| crystal | space group | system | theory | result | measured |
|---|---|---|---|---|---|
| KNaFeF4 | I4mm, no. 107 | at 3 GPa | PBEsol | lattice parameter a 4.051 Å; c 11.91 Å; D_calc 3.295 g/cm^3; mean nearest-neighbour (NN) spacing 2.086 Å; distance from sodium to the closest atom in its first coordination shell 2.288 Å; maximum first-shell Na–neighbour separation r_max 2.877 Å | - |
| KInHf2O6 | P4/mmm | at 2.5 GPa | r²SCAN | lattice parameter a 4.046 Å; c 8.058 Å; D_calc 7.641 g/cm^3; mean nearest-neighbour (NN) spacing 2.168 Å; distance from indium to the closest atom in its first coordination shell 2.638 Å; maximum first-shell In–neighbour separation r_max 2.861 Å | - |
| YNbCoAu | Amm2 | - | r²SCAN | lattice parameter a 3.992 Å; lattice parameter b 3.374 Å; c 11.16 Å; D_calc 9.672 g/cm^3; mean nearest-neighbour (NN) spacing 2.655 Å; distance from yttrium to the closest atom in its first coordination shell 2.627 Å | - |
| Hf3Zr4C2N5 | I4mm | - | PBEsol | lattice parameter a 3.223 Å; c 31.99 Å; D_calc 9.937 g/cm^3; mean nearest-neighbour (NN) spacing 2.259 Å; distance from carbon to the closest atom in its first coordination shell 2.214 Å; maximum first-shell C–neighbour separation r_max 2.347 Å | - |
| Co6PdNi | Pm | - | PBEsol | lattice parameter a 4.333 Å; lattice parameter b 2.501 Å; c 8.237 Å; D_calc 9.796 g/cm^3; mean nearest-neighbour (NN) spacing 2.441 Å; cell angle beta (conventional cell) 99.89 degrees | - |
| Sc3Al2N5 | Immm, no. 71 | - | PBEsol | lattice parameter a 3.046 Å; lattice parameter b 4.387 Å; c 15.22 Å; D_calc 4.227 g/cm^3; mean nearest-neighbour (NN) spacing 2.120 Å; distance from nitrogen to the closest atom in its first coordination shell 2.081 Å | - |
| W2S3Se | - | sheet | PBEsol | lattice parameter a 3.176 Å; lattice parameter b 5.496 Å; mean nearest-neighbour (NN) spacing 2.418 Å; thickness excluding van der Waals radii 3.290 Å; distance from sulfur to the closest atom in its first coordination shell 2.393 Å; maximum first-shell S–neighbour separation r_max 2.406 Å | - |
| CoCuInSb | Pmn2_1, no. 31 | +1.2% (001) biaxial strain | PBE | lattice parameter a 4.036 Å; lattice parameter b 5.162 Å; c 7.046 Å; D_calc 8.122 g/cm^3; mean nearest-neighbour (NN) spacing 2.566 Å; distance from antimony to the closest atom in its first coordination shell 2.585 Å | - |
| Ge3SO6 | Cmcm, no. 63 | - | rev-vdW-DF2 | lattice parameter a 9.772 Å; lattice parameter b 11.06 Å; c 5.493 Å; D_calc 3.871 g/cm^3; mean nearest-neighbour (NN) spacing 1.767 Å; distance from germanium to the closest atom in its first coordination shell 2.000 Å | - |
| Li4AgCl5 | R-3m, no. 166 | - | PBE | lattice parameter a 3.691 Å; c 46.07 Å; D_calc 2.869 g/cm^3; mean nearest-neighbour (NN) spacing 2.607 Å | - |
| Li4SrSe2Br2 | P4/mmm, no. 123 | uniaxial strain ε = +0.75% along [110] | PBE | lattice parameter a 4.569 Å; c 11.29 Å; D_calc 3.051 g/cm^3; mean nearest-neighbour (NN) spacing 2.647 Å; distance from bromine to the closest atom in its first coordination shell 2.874 Å; maximum first-shell Br–neighbour separation r_max 3.245 Å | - |
| NbPt3S6Se2 | P2/m, no. 10 | at 2 GPa | PBE+D3(BJ) | lattice parameter a 5.014 Å; lattice parameter b 3.549 Å; c 12.12 Å; D_calc 7.917 g/cm^3; mean nearest-neighbour (NN) spacing 2.425 Å; distance from platinum to the closest atom in its first coordination shell 2.381 Å | - |
| Sr2TiSnO6 | P4/mmm, no. 123 | at 9 GPa | PBEsol | lattice parameter a 5.535 Å; c 3.929 Å; D_calc 6.039 g/cm^3; mean nearest-neighbour (NN) spacing 2.097 Å; distance from tin to the closest atom in its first coordination shell 1.965 Å; maximum first-shell Sn–neighbour separation r_max 2.007 Å | - |
| Ru2GeSi | P21 | -3% biaxial strain in the (001) plane | PBEsol | lattice parameter a 4.610 Å; lattice parameter b 4.618 Å; c 4.957 Å; D_calc 9.534 g/cm^3; mean nearest-neighbour (NN) spacing 2.385 Å; distance from germanium to the closest atom in its first coordination shell 2.397 Å | - |
| PbSi3C4 | Amm2, no. 38 | Amm2-ordered | PBEsol | lattice parameter a 3.233 Å; lattice parameter b 6.505 Å; c 9.185 Å; D_calc 5.837 g/cm^3; mean nearest-neighbour (NN) spacing 1.927 Å | - |
| HfZrCN | P4/mmm | - | PBEsol | lattice parameter a 3.239 Å; c 4.580 Å; D_calc 10.22 g/cm^3; mean nearest-neighbour (NN) spacing 2.290 Å | - |
| CoNi2B3 | Amm2, no. 38 | - | PBE | lattice parameter a 8.964 Å; lattice parameter b 2.931 Å; c 7.296 Å; D_calc 7.234 g/cm^3; mean nearest-neighbour (NN) spacing 1.942 Å; distance from cobalt to the closest atom in its first coordination shell 2.103 Å | - |
| wurtzite BN | - | uniaxial strain ε = +2% along [11-20] | PBEsol | lattice parameter a 2.550 Å; c 4.201 Å; D_calc 3.446 g/cm^3; mean nearest-neighbour (NN) spacing 1.559 Å; distance from boron to the closest atom in its first coordination shell 1.559 Å; maximum first-shell B–neighbour separation r_max 1.577 Å | unstrained BN (wurtzite (B4), P63mc): a = 2.55, c = 4.215 Å (X-ray powder diffraction); unstrained BN (wurtzite, P63mc): density = 3.48 g/cm³ (300 K) |
| Mn5B3O9F | Cm, no. 8 | - | PBE+U | lattice parameter a 7.839 Å; lattice parameter b 15.85 Å; c 3.290 Å; cell angle beta (conventional cell) 99.60 degrees | - |
| GaB3As2Sb2 | P3m1, no. 156 | at 8 GPa | PBEsol | lattice parameter a 3.577 Å; c 12.04 Å; D_calc 6.168 g/cm^3; mean nearest-neighbour (NN) spacing 2.129 Å; distance from gallium to the closest atom in its first coordination shell 2.318 Å; maximum first-shell Ga–neighbour separation r_max 2.543 Å | - |
| tetragonal La2CoO4 | I4/mmm, no. 139 | -1% (110) biaxial strain | PBE | lattice parameter a 3.825 Å; c 12.71 Å; D_calc 7.162 g/cm^3; mean nearest-neighbour (NN) spacing 2.137 Å; distance from lanthanum to the closest atom in its first coordination shell 2.334 Å; maximum first-shell La–neighbour separation r_max 2.784 Å | - |
| HfZr2TiO8 | P-4m2, no. 115 | at 16 GPa | PBE | lattice parameter a 3.496 Å; c 10.12 Å; D_calc 7.211 g/cm^3; mean nearest-neighbour (NN) spacing 2.022 Å | - |
| InAlNSb | R3m, no. 160 | - | PBE | lattice parameter a 3.938 Å; c 19.90 Å; D_calc 5.174 g/cm^3; mean nearest-neighbour (NN) spacing 2.175 Å; distance from nitrogen to the closest atom in its first coordination shell 1.866 Å; maximum first-shell N–neighbour separation r_max 1.866 Å | - |
| γ-Sn3N4 | - | at 3 GPa | r²SCAN | lattice parameter a 9.000 Å; D_calc 7.511 g/cm^3; mean nearest-neighbour (NN) spacing 2.111 Å; distance from nitrogen to the closest atom in its first coordination shell 2.086 Å; maximum first-shell N–neighbour separation r_max 2.174 Å; ΔV/V_0 -1.531 % | Sn3N4 (Fd-3m) at ambient pressure: a = 9.033 Å (powder X-ray diffraction); Sn3N4 (γ, spinel, Fd-3m) at ambient pressure: density = 7.42 g/cm³ |
| ThPdSn | F-43m | - | r²SCAN | lattice parameter a 6.779 Å; D_calc 9.748 g/cm^3; mean nearest-neighbour (NN) spacing 2.935 Å | - |
| Ni6Al7In2 | R3 | +2.4% uniaxial strain along [1-100] | PBE | lattice parameter a 7.228 Å; c 15.16 Å; D_calc 5.685 g/cm^3; mean nearest-neighbour (NN) spacing 2.455 Å; distance from nickel to the closest atom in its first coordination shell 2.418 Å; maximum first-shell Ni–neighbour separation r_max 2.874 Å | - |
| P2WO8 | Pnnm, no. 58 | - | PBE | lattice parameter a 7.239 Å; lattice parameter b 8.151 Å; c 5.215 Å; D_calc 4.035 g/cm^3; mean nearest-neighbour (NN) spacing 1.572 Å | - |
| gamma-TiCu | P4/nmm, no. 129 | at 15 GPa | PBEsol | lattice parameter a 2.986 Å; c 5.694 Å; D_calc 7.290 g/cm^3; mean nearest-neighbour (NN) spacing 2.494 Å; distance from copper to the closest atom in its first coordination shell 2.455 Å; maximum first-shell Cu–neighbour separation r_max 2.653 Å | TiCu (amorphous) at ambient pressure: density = 6.25 g/cm³; TiCu (γ, B11, P4/nmm) at ambient pressure: a = 3.12, c = 5.9 Å |
| MgZn3O4 | P3m1 | +1.2% biaxial strain in the (0001) plane | PBE | lattice parameter a 3.332 Å; c 10.40 Å; D_calc 4.725 g/cm^3; mean nearest-neighbour (NN) spacing 2.009 Å; distance from magnesium to the closest atom in its first coordination shell 1.998 Å; maximum first-shell Mg–neighbour separation r_max 2.005 Å | - |
| ZrSnSe4 | P-4m2, no. 115 | at 4 GPa | PBE | lattice parameter a 4.571 Å; c 6.960 Å; D_calc 6.003 g/cm^3; mean nearest-neighbour (NN) spacing 2.656 Å; distance from tin to the closest atom in its first coordination shell 2.699 Å; maximum first-shell Sn–neighbour separation r_max 2.699 Å | - |
| rutile PtO2 | - | - | r²SCAN | lattice parameter a 4.546 Å; c 3.193 Å; D_calc 11.43 g/cm^3; mean nearest-neighbour (NN) spacing 1.989 Å; shortest Pt–X distance (X any atom) 1.989 Å | a = 4.485, c = 3.13 Å (powder); PtO2 (P-3m1): density = 10.2 g/cm³ |
| TiZr2O6 | Immm, no. 71 | at 10 GPa | LDA | lattice parameter a 3.477 Å; lattice parameter b 4.890 Å; c 10.30 Å; D_calc 6.189 g/cm^3; mean nearest-neighbour (NN) spacing 2.075 Å; distance from titanium to the closest atom in its first coordination shell 2.049 Å | - |